{"formula": "ilmenite-type MgGeO3", "sg": "R-3", "xc": "DFT (r2SCAN)", "theoretical energy band gap [eV]": 4.79, "lab value": "MgGeO3 (Pbca): optical gap 5.68 eV (polycrystal, 295 K, diffuse reflectance)"}
{"formula": "ordered HfS₁.₅Te₀.₅", "sg": "No. 156", "case": "on the lattice of Pt2S3Te", "xc": "vdW-DF3-opt2", "theoretical energy band gap [eV]": 0.00}
{"formula": "MnPtCuAl", "sg": "F-43m", "case": "spins parallel", "xc": "DFT (PBEsol)", "theoretical energy band gap [eV]": 0.00}
{"formula": "ordered Sr₀.₅Ca₀.₅PbSe₂", "sg": "No. 74", "xc": "r2SCAN0", "theoretical energy band gap [eV]": 3.40}